1. BeGa2O4 (I-42d): r2SCAN meta-GGA volume 10.0 Å³ per atom
2. YCo4B (P6/mmm): r2SCAN meta-GGA volume 12.3 Å³ per atom [measured: volume 12.54 Å³/atom (diffraction)]
3. BiCuO3 (Pnma), temperature: 300: Boltzmann equation in PET-MAD, on a structure that the potential relaxed and DFT didn't share of the lattice thermal conductivity that is tunnelling between modes at 300 K by the Boltzmann equation in a learned potential 6.16 %, share of the heat-carrying phonons' scattering that is by four-phonon collisions at 300 K by the Boltzmann equation in a learned potential 11.6 %, free path beyond which half of the heat is carried at 300 K by the Boltzmann equation in a learned potential 23.8 nm, lattice thermal conductivity along a at 300 K by the Boltzmann equation in a learned potential 2.66 W/(m K), lattice thermal conductivity along b at 300 K by the Boltzmann equation in a learned potential 4.76 W/(m K), lattice thermal conductivity along c at 300 K by the Boltzmann equation in a learned potential 2.83 W/(m K)
4. Zn2SnP2Te (I-4m2), (101) surface: r2SCAN meta-GGA surface energy 0.66 J/m²
5. RhTe2 (Pa-3): optB88-vdW density 8.45 g/cm³, energy above competing phases 24 meV/atom, states at Fermi level 0.73 per eV per atom [measured: density 8.84 g/cm³ (pyrite, polycrystal)]
6. CsMn2FeO6 (C2/m): r2SCAN+U bulk modulus 63 GPa
7. ZnSe (Amm2): r2SCAN+rVV10 net moment 0.00 μB per atom
8. AgMnVO5 (Pbam), temperature: 300: r2SCAN+U share of the heat-carrying phonons' scattering that is by four-phonon collisions at 300 K by the Boltzmann equation in r2SCAN+U 12.4 %, free path beyond which half of the heat is carried at 300 K by the Boltzmann equation in r2SCAN+U 26.0 nm
9. Li2BeNb4O8 (R-3m): r2SCAN meta-GGA net moment 0.00 μB per atom
10. Tl4PbBi3 (P4/mmm): r2SCAN meta-GGA energy of formation 0.02 eV per atom
11. SnTaS2(0001) surface (P63/mmc): r2SCAN+rVV10 surface energy 0.58 J/m²
12. Li3CuS8 (P21212): r2SCAN, for the best-conducting or the mean polarisation energy of the lowest plasmon for the best-conducting or the mean polarisation 2.91 eV
13. LuCuTe2 (P3m1), temperature: 900, bands: hse06, carriers: electrons, doping: 19: perturbation theory (r2SCAN) electronic permittivity, as AMSET was given it 10.5
14. YWB4 (Pbam): Meep, on r2SCAN with the gap of HSE06 wire grid's extinction ratio at 248 nm 39.4 dB, wire grid's transmittance at 248 nm 42 %
15. Li2Y2MgHfZr3N8 (P3m1): r2SCAN meta-GGA logarithmic mean energy of the phonons that couple in r2SCAN 37.0 meV, London penetration depth without defects in r2SCAN 64 nm, coherence length without defects in r2SCAN 1473 nm, product of λ and the phonons' mean square energy in r2SCAN 753 meV²
16. Zr5Bi3S (P63/mcm): r2SCAN meta-GGA theoretical band gap 0.00 eV
17. SiO2 (I-42d): r2SCAN meta-GGA energy of formation -2.93 eV per atom [measured: SiO2 (P3221): formation enthalpy -910.6 kJ/mol, or -3.146 eV/atom (298.15 K, CODATA key value)]
18. Sc3GaN (Pm-3m), (110) surface: r2SCAN meta-GGA surface energy 1.82 J/m²
19. ScTi6B4N5 (R3m): linear response in r2SCAN electron-phonon coupling λ in r2SCAN 0.49
20. SiB4CP4 (R3m), temperature: 300: r2SCAN meta-GGA lattice thermal conductivity along c at 300 K by the Boltzmann equation in r2SCAN 240.48 W/(m K), rise in the lattice thermal conductivity in r2SCAN at 300 K with one isotope of each element 9.6 %
21. Ca2Hf2N3 (R-3m): optB86b-vdW theoretical band gap 0.00 eV
22. CoAlB4 (Cmmm): r2SCAN meta-GGA shear modulus 65 GPa, Young's modulus 177 GPa
23. ordered PtSn0.5Si0.5Se (P21): r2SCAN+rVV10 density 10.02 g/cm³, energy above competing phases 40 meV/atom, cohesive energy 4.98 eV/atom
24. α-MnTe: r2SCAN meta-GGA bulk modulus 54 GPa [measured: bulk modulus 54 GPa]
25. ferrielectric CuInP2S6: r2SCAN+rVV10 energy of formation -0.45 eV per atom
26. Sc2Si3 (P6/mmm): r2SCAN meta-GGA width of the hyperbolic range of photon energy 0.00 eV, chroma C* 2, lightness L* 76, redness a* 2, yellowness b* -1, least plasma energy over polarisations 3.58 eV
27. NaMn2Ge2 (I4/mmm): r2SCAN meta-GGA volume 18.8 Å³ per atom
28. BaRu2O6 (P-31m): derived from displacements and Berry phases for the dielectric response (r2SCAN) lowest polar vibration 92 cm⁻¹
29. CrPO4 (Cmmm): r2SCAN+U density 4.76 g/cm³, energy above competing phases 294 meV/atom
30. Ac4SbS3 (I4/mmm): r2SCAN meta-GGA width of the clear window above the lowest plasmon 0.03 eV, width of the hyperbolic range of photon energy 0.00 eV, chroma C* 16, lightness L* 39, redness a* 12, yellowness b* -10
31. Cu2O (Cmce): r2SCAN+U density 6.35 g/cm³, energy above competing phases 71 meV/atom [measured: Cu2O (cubic, Pn-3m): density 6 g/cm³]
32. TlAlO3(121) surface (Pnma): r2SCAN meta-GGA ionization potential 6.71 eV